Crystal, Symmetry, Case, Theory, Remark, Result, measured
hexagonal perovskite NiRbCl3, -, -, revPBE, -, magnetization M 0.40 μB per atom, -
tetragonal ZnMg3Cd4Te8, I-4m2, at 0.5 gigapascals, HSE06@PBE, -, theoretical minimum direct band gap 2.067 eV, -
tetragonal Ti2N2O, I4/mmm, -, r2SCAN meta-GGA, without LO-TO splitting, maximum zone-center phonon frequency (no LO-TO splitting) 793 cm⁻¹, -
hcp Ru, P6_3/mmc, -, DFT (PBE), -, volume 13.8 A^3/atom, volume = 13.55 Å³/atom (diffraction)
NiPt, P-6m2, +2.4% uniaxial strain along [0001], MEAM (force field), -, volume 13.4 A^3/atom, -
tetragonal GaSbP2, P-4m2, lattice fixed to that of GaAlP2, HSE03, -, theoretical energy gap 0.00 eV, -
MnFeOS, R3m, -, PBE+U, -, density of states within about 0.2 eV of the Fermi energy 0.447 states/eV per atom; mean carrier speed at the Fermi energy 2.497 10⁵ m/s; spin polarization near EF -37.79 %; maximum atom-resolved spin moment 4.375 μ_B, -
hexagonal InB2P3, P-6m2, -, PBE+D3(BJ), -, density of states within about 0.4 eV of the Fermi energy 0.294 states/eV per atom, -